LiCaBO3 (Pbca): theory against experiment

Volume. Calculations give 10.28 Å³/atom with r2SCAN meta-GGA. Measurements give 10.30 Å³/atom (diffraction).